AgCr2F7 [Pnma]; r2SCAN; modulus of rigidity (G) 33 GPa; Young's modulus E 81 GPa
Cs2Ni5Al2O6(AsO4)2 [P-1]; r2SCAN+U+rVV10 (remark: the magnetic order is undecided); magnetization M 0.1 μB per atom
trigonal MnAuF9 [#147]; r2SCAN+rVV10; volume per atom 12 Å^3/atom
trigonal PtGaSe3 [#164]; HSE06; theoretical lowest direct bandgap 1.46 eV; theoretical band gap including spin-orbit coupling 0.91 eV
Ba2LaO3 [Immm]; r2SCAN+rVV10; Wulff shape elongation 1.08; flatness of the crystal's equilibrium form 1.05; fractional area of the dominant set of symmetry-equivalent faces on the Wulff polyhedron 29 %; area-averaged γ of the equilibrium crystal shape (ECS) 0.65 J m-2; 5 nm particle formation energy -2.839 eV atom⁻¹; Wulff shape sphericity Ψ 0.91
Sc2HfN3 [P-3m1]; r2SCAN; enthalpy of formation -2.1 eV atom⁻¹
cubic Co2Mn3O8 [#212]; r2SCAN+U; enthalpy of formation -1.7 eV atom⁻¹
orthorhombic nickel germanide, dilute As impurity; r2SCAN; enthalpy of dissolution per As atom -0.18 eV; solution energy of As at the solubility limit 0.12 eV; volume change per As solute atom 1.0 Å^3; ΔH_sol(saturation) − ΔH_sol(elemental reference) 0.30 eV
hexagonal PrPdSb [#194]; r2SCAN; volume per atom 25 Å^3/atom
Li2CdSnS4 [Pmn21]; HSE06; theoretical band gap Eg 3.1 eV; vs lab value: band gap = 3.26 eV (powder, diffuse reflectance)
Ag15CuTa15NbO48 [P1]; r2SCAN; smallest energy separation to the next band among states near the valence band maximum 0.47 eV; absolute VBM offset between spin channels 0.00 eV
orthorhombic La2Os [#62], (010)-oriented surface; r2SCAN (remark: on (010), C next to La, H to La and Os); Ea(CH4(g) dissociative adsorption, r2SCAN) 0.66 eV; transition-state energy ETS for dissociative adsorption of CH4 (r²SCAN) 0.66 eV; r2SCAN dissociative adsorption energy of CH4 (adjacent fragments) -0.64 eV
hexagonal BaNi5Ga3 [#187]; r2SCAN; volume per atom 16 Å^3/atom
orthorhombic zirconium(IV) nitride (Zr3N4) [#63]; r2SCAN; enthalpy of formation -1.8 eV atom⁻¹
PdGa5Al3O14 [Cm]; r2SCAN; modulus of rigidity (G) 83 GPa; Young's modulus E 214 GPa
triclinic Cs4Fe5Ge7O24 [#2]; r2SCAN+U; volume per atom 18 Å^3/atom
triclinic NiMo2O7 [#2]; r2SCAN+U+rVV10; volume per atom 12 Å^3/atom
triclinic Li6Nb2O7 [#2], (001)-oriented surface; r2SCAN; ionization energy 1.6 eV
hexagonal Nb3AsS6 [#182], (0001)-oriented surface; r2SCAN; electron work function 4.4 eV
monoclinic Ac3AlO6 [#14]; r2SCAN; volume per atom 15 Å^3/atom
AlB2-type ThAl2, (10-11)-oriented surface; r2SCAN; γ_surf 1.3 J m-2
Be7P3ON9 [Pmc21]; r2SCAN+rVV10; enthalpy of formation -1.4 eV atom⁻¹
cubic Ba2HfZrO6 [#225]; HSE06; theoretical band gap Eg 4.9 eV
tetragonal RbCu5Au4Ge4 [#140]; PBEsol; magnetization M 0.0 μB per atom